DFT results

crystal; space group; system; theory; remark; atomic volume [Å³/atom]; measured
CdAg2CsF5; Immm, orthorhombic; -; DFT-PBEsol; -; 17.4; -
B2 GaRu; -; biaxial ε_∥ = +1.5%, (001) plane; DFT-HSE06; -; 13.6; unstrained GaRu (Pm-3m): volume 13.64 Å³/atom (diffraction)
Al5N3As2; Cm, monoclinic; -; MACE-MPA-0 (machine-learned potential); -; 14.7; -
CuPN2; I-42d; -; PET-OMat-S (machine-learned potential); -; 9.8; -
Co2Ru4NbTi; Pmm2, orthorhombic; -; DFT-PBEsol; -; 13.1; -
ZnTi5Ge2; I4/mmm, tetragonal; -; DFT-PBEsol; -; 15.4; -
In2GaPBi2; I-4m2, tetragonal; -; DFT-PBEsol; -; 31.3; -
CuTi3; Pm-3m, cubic; -; DFT-PBEsol; -; 15.1; CuTi3 (P4/mmm): volume 15.53 Å³/atom (diffraction)
ZnPtY2O6; R-3, rhombohedral; -; DFT-PBEsol; -; 11.8; -
BaHfBi2O8; C2/m; -; DFT-HSE06; -; 16.0; -
L12 Pd3Fe; -; under 5 GPa pressure; EAM (force field); -; 13.7; -
Sn3Ge4Si3; Imm2, orthorhombic; biaxial ε_∥ = +0.75%, (001) plane; DFT-PBEsol; -; 25.4; -
CdCa2O3; C2/m, monoclinic; -; SevenNet-l3i5 (machine-learned potential); -; 14.0; -
C7H8N4S; P21; -; HSE06+D3; -; 10.2; volume 10.49 Å³/atom (296 K, diffraction)
HgCu2GeS4; Fmm2, orthorhombic; -; DFT-PBEsol; -; 19.5; HgCu2GeS4 (I-42m): volume 19.84 Å³/atom (diffraction)
NiUSb2; P4/nmm, tetragonal; -; MS0; not the ground state; 20.8; -